Calculations on a half-Heusler ScAuSn(110) slab in F$\bar{4}$3m, no. 216 (slab thickness = 11.5 Å) with PBE yield an electron work function of 4.13 eV.

Calculations on a WC-type molybdenum phosphide(11$\bar{2}$0) slab (slab thickness = 4.9 Å) with LDA yield an electron work function of 4.86 eV.

Calculations on a film with its surfaces parallel to the (001) planes of TiMo (~10 Å thick ({211} of the parent cubic lattice), outermost Ti replaced by Hf) with PW91 yield an electron work function of 3.37 eV.

Calculations on the (0001) surface of Mg3Au in P63/mmc (17.0 Å film) with PBEsol yield an electron work function of 3.33 eV.

With PBEsol, we obtain for a cobalt(110) slab in Fm$\bar{3}$m, no. 225 (slab thickness = 8.6 Å) an electron work function of 4.55 eV. When Co (fcc, Fm-3m) is measured, the work function is 5 eV.

With PBEsol, we obtain for a rock-salt indium phosphide(110) slab in Fm$\bar{3}$m, no. 225 (slab thickness = 5.9 Å) an electron work function of 4.72 eV. Experiment gives InP (F-43m) a work function of 4.65 eV ((110) face).

With LDA, we obtain for a sheet of TaMoSe2S2 in Cm (1 layer) (remark: doubtful) an electron work function of 5.70 eV.

Calculations on a sheet of MgSiTe3 in R3m (3 layers) with r2SCAN (remark: doubtful) yield an electron work function of 5.87 eV.

Calculations on the (100) surface of HfZrC in Pmn21 (10.0 Å film) with PBEsol yield an electron work function of 3.18 eV.

With PBEsol, we obtain for a Co$_2$PBr(11$\bar{2}$0) slab in P$\bar{6}$m2, no. 187 (slab thickness = 6.4 Å) an electron work function of 5.00 eV.

Calculations on a beta-antimony tetroxide(001) slab (slab thickness = 9.1 Å) with PBEsol yield an electron work function of 6.35 eV.

With revPBE, we obtain for a Ni$_2$GeSi(010) slab in Pmc2$_1$, no. 26 (slab thickness = 11.3 Å) an electron work function of 3.99 eV.

With r2SCAN, we obtain for a WMo$_3$(010) slab in Cmmm, no. 65 (slab thickness = 11.1 Å) an electron work function of 4.54 eV.

With PBEsol, we obtain for a TiMoN(100) slab in Imma, no. 74 (slab thickness = 6.2 Å) an electron work function of 3.80 eV.

Calculations on a pyrite-type platinum diantimonide(001) slab (slab thickness = 9.8 Å) with LDA yield an electron work function of 4.90 eV.

Calculations on a NiAs-type AuSn(11$\bar{2}$0) slab (slab thickness = 8.6 Å) with LDA yield an electron work function of 4.69 eV.

With r2SCAN, we obtain for a PtNiGe$_2$(010) slab in P2$_1$/c, no. 14 (slab thickness = 5.9 Å) an electron work function of 4.86 eV.

Calculations on a Ta$_3$Ge$_4$Si$_2$(001) slab in C222, no. 21 (slab thickness = 6.7 Å) with PBE yield an electron work function of 4.05 eV.

Calculations on an orthorhombic Ag$_3$Sn(100) slab (slab thickness = 9.8 Å) with PBE yield an electron work function of 4.37 eV.

Calculations on a Fe$_3$Sn(110) slab in Fm$\bar{3}$m, no. 225 (slab thickness = 8.4 Å) with rev-vdW-DF2 yield an electron work function of 4.74 eV.

Calculations on a La$_2$Ni$_2$In(100) slab in P4/mbm, no. 127 (slab thickness = 3.8 Å) with PBEsol yield an electron work function of 2.49 eV.

With PBEsol, we obtain for a NaLaAg$_2$Zn$_2$(010) slab in Cm, no. 8 (slab thickness = 7.0 Å) an electron work function of 3.41 eV.

With PBEsol, we obtain for a DyPtBi(110) slab in F$\bar{4}$3m, no. 216 (slab thickness = 4.7 Å) an electron work function of 3.59 eV.

Calculations on a CoAg(11$\bar{2}$0) slab in R$\bar{3}$m, no. 166 (slab thickness = 4.0 Å) with PBE yield an electron work function of 4.08 eV.